First-principles data

r²SCAN+U run on LaCu2O3 (space group Cmmm) finished: largest atom-resolved magnetic moment = 0.25 μB, net magnetization = 0.00 T, magnitude of the spin polarisation of the Fermi-level density of states = 0.00 %, energy by which FM order is favored over the best competing order = -18 meV per magnetic atom
r²SCAN+rVV10 run on orthorhombic Cu3SF (space group Pbcm) finished: V/N = 13.2 Å3/atom
r²SCAN run on Ti2Nb3C (space group C2/m) finished: crystal density = 6.88 g/cc, energy relative to the most stable decomposition products = 64 meV atom⁻¹, atomisation energy per atom = 6.36 eV atom⁻¹, density of states at the Fermi level = 0.97 per eV per atom
r²SCAN+U run on rhombohedral MgMnTc2O6 (space group R3) finished: calculated bandgap = 1.77 eV
r²SCAN run on trigonal Ta2PtSn3 (space group P-3m1) finished: E_f = -0.20 eV atom⁻¹
r²SCAN linear response, Monte Carlo run on orthorhombic Mn3B4 (space group Immm), transition: Curie finished: Curie point from linear-response theory = 852 K
a photovoltaic cell's simulation (drift-diffusion, with HSE06's gap and AMSET on r²SCAN's bands) run on tetragonal ordered Mg0.25Zn0.75Se (space group I-42m) finished: power conversion efficiency under 520 nm laser illumination = 0.00 %
r²SCAN+rVV10 run on monoclinic RuIr2O7 (space group P2_1/c) finished: V/N = 11.0 Å3/atom
r²SCAN+U run on rhombohedral NiCr2GeO6 (space group R3) finished: critical tensile strain εc at peak stress = 18 %, theoretical tensile strength along c = 43.3 GPa
r²SCAN+rVV10 run on NiO (space group Fm-3m) finished: V/N = 8.9 Å3/atom [observed: volume = 9.11 Å³/atom (diffraction)]
HSE06 run on Sr5GeAs2 (space group Pnma) finished: V/N = 34.5 Å3/atom
r²SCAN run on orthorhombic Li2Mn3Ga2Te8 (space group F222) finished: crystal density = 4.78 g/cc, atomisation energy per atom = 2.98 eV atom⁻¹
r²SCAN run on alpha-PbO2-type MgF2 finished: V/N = 10.7 Å3/atom [observed: MgF2 (P42/mnm): volume = 10.73 Å³/atom (diffraction)]
HSEsol run on monoclinic LiAg2F6 (space group C2/c) finished: calculated bandgap = 2.21 eV
r²SCAN+U run on hexagonal RbCr2OsO6 (space group P6_322) (remark: the magnetic order is undecided) finished: net magnetic moment μ = 0.00 μ_B/atom
r²SCAN+rVV10 run on orthorhombic Pb3CdZn2O6(OH)6 (space group Pnc2) finished: E_f = -1.20 eV atom⁻¹
r²SCAN run on monoclinic Fe2GaCrO6 (space group Cm) finished: V/N = 10.7 Å3/atom
r²SCAN+U run on monoclinic Sc2GaTiO5 (space group Cm) (remark: the magnetic order is undecided) finished: net magnetic moment μ = 0.01 μ_B/atom
r²SCAN+rVV10 run on cubic Ca6Si2N (space group Fm-3m) finished: bulk elastic modulus = 44 GPa
r²SCAN+rVV10 run on tetragonal CdBr2 (space group I4_1/amd), treated as non-magnetic finished: bulk elastic modulus = 22 GPa
r²SCAN run on monoclinic Pd3InSi4 (space group P2_1/m) finished: crystal density = 6.32 g/cc, energy relative to the most stable decomposition products = 142 meV atom⁻¹, atomisation energy per atom = 4.45 eV atom⁻¹, density of states at the Fermi level = 0.33 per eV per atom
r²SCAN run on monoclinic Mg2Fe2Se5 (space group C2/m) finished: V/N = 21.2 Å3/atom
r²SCAN run on triclinic PdB3 (space group P-1) finished: crystal density = 6.16 g/cc, energy relative to the most stable decomposition products = 60 meV atom⁻¹, atomisation energy per atom = 5.71 eV atom⁻¹, density of states at the Fermi level = 0.11 per eV per atom
r²SCAN+rVV10 run on triclinic ZnB4Sb3 (space group P1) finished: V/N = 18.9 Å3/atom